DFT results

crystal  space group  system  functional  remark  result  expt.
NbN  Cm  -  r2SCAN  -  volume 11.9 Å³/atom  NbN (Fm-3m): volume 10.57 Å³/atom (diffraction)
Cu2Nb3  I4/mmm  -  PBEsol  -  volume 15.3 Å³/atom  -
BiLi2SbO4  P2/m  -  PBEsol  -  lowest optical phonon at the zone centre (negative if imaginary) -273.7 cm⁻¹  -
SiGe  Fmmm  at a pressure of 1 GPa  PET-OMAD-S (machine-learned potential)  without LO-TO splitting  highest zone-center phonon frequency 492 cm-1  Si0.5Ge0.5 (diamond-type random alloy, Fd-3m): highest zone-centre phonon 490 cm⁻¹ (film, 300 K, Raman scattering)
φ-AgIn2  I4/mcm  -  PBEsol  -  phonon-limited resistivity at 300 K 10.2 μΩ cm  -
KNa4H5  R-3m  -  PET-OMAD-S (machine-learned potential)  without LO-TO splitting  highest zone-center phonon frequency 855 cm-1  -
TiN  P-62m  -  HSE06  -  computed band gap 0.00 eV  TiN (phase not stated): band gap 0 eV (metallic, no gap)
SrTa2O6  C2/m  -  MACE-MPA-0+D3(BJ) (machine-learned potential)  -  volume 14.8 Å³/atom  SrTa2O6 (Pnma): volume 13.12 Å³/atom (diffraction)
AgZr2Sc2  I4/mmm  -  PBEsol  -  volume 21.2 Å³/atom  -
Ga5InAs3Sb3  P3m1  -  PBEsol  doubtful: differences from other cells or methods may come from unequal k-meshes, smearings or other settings; without LO-TO splitting  highest zone-center phonon frequency 255 cm-1  -
AlInCu2Se4  I-4  -  PET-OMAD-S (machine-learned potential)  -  formation energy -0.50 eV/atom  -
Mn2ScSi2  I4/mmm  -  MACE-MPA-0 (machine-learned potential)  -  lowest optical phonon at the zone centre (negative if imaginary) 154.9 cm⁻¹  -
TiSnS3Se  Pm  at 8 GPa  HSEsol  -  density of states within about 0.2 eV of the Fermi level 0.122 states/eV per atom  -
ZnSr2O3  Pnma  +1% equibiaxial strain in (100)  r2SCAN  -  computed band gap 3.21 eV  -
L12 Pd3Ti  -  +1% equibiaxial strain in (001)  r2SCAN-L  -  density of states within about 0.2 eV of the Fermi level 0.649 states/eV per atom; mean Fermi velocity 1.985 10⁵ m/s; energy relative to the unstrained cell 2.266 meV/atom; mean in-plane stress, positive in tension 2.335 GPa  -
SnInCu6  Fm-3m  -  r2SCAN  -  density of states within about 0.2 eV of the Fermi level 0.271 states/eV per atom  -